Calculated properties

ordered In0.6Ga0.4As0.6Sb0.4 (space group I-4m2, no. 119) (-0.8% uniaxial strain parallel to [100]) was studied in TM, where its volume equals 28.1 Å³/atom. Experimentally, ZrS (P4/nmm) has a volume of 19.88 Å³/atom (diffraction). zirconium monosulfide (space group P-62m, no. 189) was studied in r²SCAN, where its volume equals 19.8 Å³/atom. ordered In0.25Al0.75Sb (space group Fmmm, no. 69) was studied in GGA-PBEsol, where its volume equals 24.3 Å³/atom. Within GGA-PBEsol, LaOs4As12 (space group Im-3, no. 204) is found to have a volume of 18.3 Å³/atom. Within PET-MAD-S 1.6 (machine-learned potential), trizinc diantimonide (space group C2/m, no. 12) ((010) biaxial strain, ε = -1.2%) is found to have a volume of 24.8 Å³/atom. Cu2HgSiS4 (space group I-42m) (at 6 GPa) was studied in r²SCAN, where its volume equals 18.0 Å³/atom. Within PET-MAD-S 1.6 (machine-learned potential), Hf2RhPd3 (space group P4mm, no. 99) is found to have a volume of 16.6 Å³/atom. Hf4ZrN4 (space group I4/m, no. 87) was studied in r²SCAN+SOC, where its volume equals 13.0 Å³/atom.